Calculated properties

When a (11-20)-oriented surface of WC-type NbN (5.9 Å film) is calculated with r2SCAN+SOC, the work function is 4.07 eV. When NbN (phase not stated) is measured, the work function is 3.92 eV.
When a (111)-oriented surface of cubic MgCd3 in Pm-3m (5.1 Å film) is calculated with GGA-PBE, the work function is 4.01 eV.
When a (010)-oriented surface of monoclinic HfZrNiP in P21/m (7.2 Å film) is calculated with GGA-PBEsol, the work function is 3.71 eV.
We ran GGA-PBE on a (001)-oriented surface of orthorhombic CeSi in Pnma (5.9 Å film) and found that its work function is 2.96 eV.
We ran r²SCAN on a (11-20)-oriented slab of Ca2N (about 9 Å thick) and found that its work function is 2.25 eV.
When a two-dimensional structure of rhombohedral C in R-3m (1 layer) is calculated with PBE+D2, the work function is 4.24 eV. Experimentally, C (graphene monolayer, P63/mmc) has a work function of 4.65 eV (monolayer, ultraviolet photoemission spectroscopy).
When a (010)-oriented surface of orthorhombic NbW in Cmmm (9.0 Å film) is calculated with DFT-LDA, the work function is 4.85 eV.
When the (100) surface of IrPtSi2 in Pmn21 (3.5 Å film) is calculated with GGA-PBEsol, the work function is 4.72 eV.
We ran GGA-PBE on a (10-11)-oriented surface of trigonal Te in P3121 (12.6 Å film) (remark: doubtful: the cells may differ in a second way, such as a distortion that only some of them made, so their differences needn't come from the stated change) and found that its work function is 4.61 eV. When Te (P3121) is measured, the work function is 4.95 eV.
When a (101)-oriented surface of tetragonal Ta2Co in I4/mcm (5.8 Å film) is calculated with GGA-PBE, the work function is 4.21 eV.
When a (11-20)-oriented surface of hexagonal TaC in P63mc (6.9 Å film) is calculated with GGA-PBEsol, the work function is 4.06 eV. When TaC (Fm-3m) is measured, the work function is 3.8 eV.
We ran PW91 on a (0001)-oriented surface of corundum-type Ti2O3 in R-3c (9.3 Å film) and found that its work function is 3.21 eV. In experiments on Ti2O3 (R-3c), the work function is 3.9 eV (single crystal, (10-12) face, UHV cleaved).
When a (001)-oriented surface of rocksalt ZrC in Fm-3m (9.4 Å film) is calculated with WC, the work function is 4.01 eV. Experiment gives ZrC (Fm-3m) a work function of 3.8 eV.
We ran AM05 on a (10-11)-oriented slab of TiO (about 7 Å thick) and found that its work function is 3.47 eV.
We ran r²SCAN on the (0001) surface of LiAg2 in P-3m1 (20.6 Å film) and found that its work function is 3.93 eV.
When a (010)-oriented surface of orthorhombic CoNiCu in Imm2 (8.8 Å film) is calculated with GGA-PBE, the work function is 4.44 eV.